First-principles data

According to HSEsol, Sr2Pd3In (R-3m) has a cell volume per atom of 21 Å3/atom.

According to DFT (PBEsol), FeB-type LaSi (Pnma) (remark: without LO-TO splitting) has a maximum zone-center phonon frequency (no LO-TO splitting) of 319 cm-1.

According to DFT (PBEsol), PdCa2O4 (No. 65) has a Debye characteristic temperature from elastic data of 496.6 K.

At the B1WC level, cadmium orthogermanate (Cd2GeO4) (No. 121) shows a cell volume per atom of 16 Å3/atom. Experimentally, Cd2GeO4 (Pnma) has a volume of 13.54 Å³/atom (diffraction).

According to DFT (PBEsol), AgLi2AsS4 (No. 121) has an electron band mass of 0.48 m0.

According to r2SCAN meta-GGA, SnScO2 (No. 166) (cell parameters taken from InSnO2) has an average nearest-neighbor distance ⟨dNN⟩ of 2.208 angstrom and an average distance from the Sc site to its 6 nearest neighbors of 2.161 angstrom.

At the r2SCAN meta-GGA level, TiGe3O8 (No. 10) shows an average distance from the Ti site to its 6 nearest neighbors of 1.947 angstrom.

According to r2SCAN meta-GGA, InCd2AgSe2S2 (No. 42) (cell parameters taken from NaCd2InSe2S2) has an average nearest-neighbor distance ⟨dNN⟩ of 2.572 angstrom and an average distance from the Ag site to its 4 nearest neighbors of 2.668 angstrom.

At the DFT (PBEsol) level, In4NPSb2 (No. 82) shows a c44 of 35.68 GPa, a maximum zone-centre phonon frequency ω_max of the modelled cell of 468.5 cm-1, a polycrystalline Poisson's ratio ν (Hill average) of 0.317, an empirically predicted hardness HV of 3.943 GPa, a longitudinal sound velocity vl (polycrystalline) of 4.056 km s⁻¹ and a polycrystalline transverse sound velocity of 2.099 km s⁻¹.

According to MACE-MPA-0 (machine-learned potential), In4CuP4Se (No. 160) has a c44 of 19.11 GPa, a polycrystalline Poisson's ratio ν (Hill average) of 0.310, a longitudinal sound velocity vl (polycrystalline) of 4.355 km s⁻¹, a polycrystalline transverse sound velocity of 2.285 km s⁻¹ and a Debye characteristic temperature from elastic data of 258.2 K.

According to DFT-LDA, GeClBr (No. 12) (remark: without LO-TO splitting) has a maximum zone-center phonon frequency (no LO-TO splitting) of 234 cm-1.

According to MVS, Mo2TiZrN4 (No. 47) has a density of states within about 0.2 eV of the Fermi energy of 0.579 states/eV per atom.

At the BEEF-vdW level, Ni6CuNb (No. 65) (pressure: 4 GPa) shows a cell volume per atom of 12 Å3/atom.

At the r2SCAN meta-GGA level, Li2RbCs3P2 (No. 6) shows a cell volume per atom of 35 Å3/atom.

At the AK13 level, HfSnSiGeO7 (No. 1) ([001] axis strained uniaxially by -1.2%) shows an orientationally averaged electronic relative permittivity εr,∞ of 3.701 and a polarization-averaged long-wavelength refractive index of 1.924.

According to PET-OMat-S (machine-learned potential), ordered HgS0.25Te0.75 (No. 160) has a c44 of 12.36 GPa, a polycrystalline Poisson's ratio ν (Hill average) of 0.330, a longitudinal sound velocity vl (polycrystalline) of 2.695 km s⁻¹, a polycrystalline transverse sound velocity of 1.357 km s⁻¹ and a Debye characteristic temperature from elastic data of 139.3 K.

According to r2SCAN+SOC, Ga3AlZn4La2 (No. 21) has a theoretical band gap Eg of 0.0 eV.

At the DFT (PBEsol) level, Al2Cu3Ru (No. 65) shows a density of states within about 0.2 eV of the Fermi energy of 0.295 states/eV per atom, a Hill shear modulus of 72.31 GPa, a Young's modulus (Voigt–Reuss–Hill average) of 188.9 GPa, a polycrystalline Poisson's ratio ν (Hill average) of 0.306, a longitudinal sound velocity vl (polycrystalline) of 5.856 km s⁻¹ and a polycrystalline transverse sound velocity of 3.094 km s⁻¹.

According to r2SCAN+D3(BJ), SnHgCu2Te4 (No. 121) has a cell volume per atom of 30 Å3/atom.

According to r2SCAN meta-GGA, Li2KAs (No. 160) has a formation enthalpy of -0.7 eV per atom.

According to HSE06 hybrid DFT, Rb3TeF (No. 221) (under biaxial strain of +3% in the (001) plane, other dimensions fixed) has a theoretical band gap Eg of 2.7 eV.

At the r2SCAN meta-GGA level, Ge4Si3C (No. 156) shows a unit-cell edge length a of 3.756 angstrom, a lattice parameter c of 12.47 angstrom, a density of 4.215 g/cc and an average nearest-neighbor distance ⟨dNN⟩ of 2.247 angstrom.

At the r2SCAN meta-GGA level, InGa2Ca2 (No. 71) shows a total EPC strength λ of 0.650 and an electron mean free path (EMFP) at 300 K of 5.292 nm.

At the r2SCAN meta-GGA level, TaCrSr2O6 (No. 87) (remark: not the ground state; doubtful) shows a directional harmonic mean hole mass ⟨1/mh*⟩⁻¹ of 3.020 m0.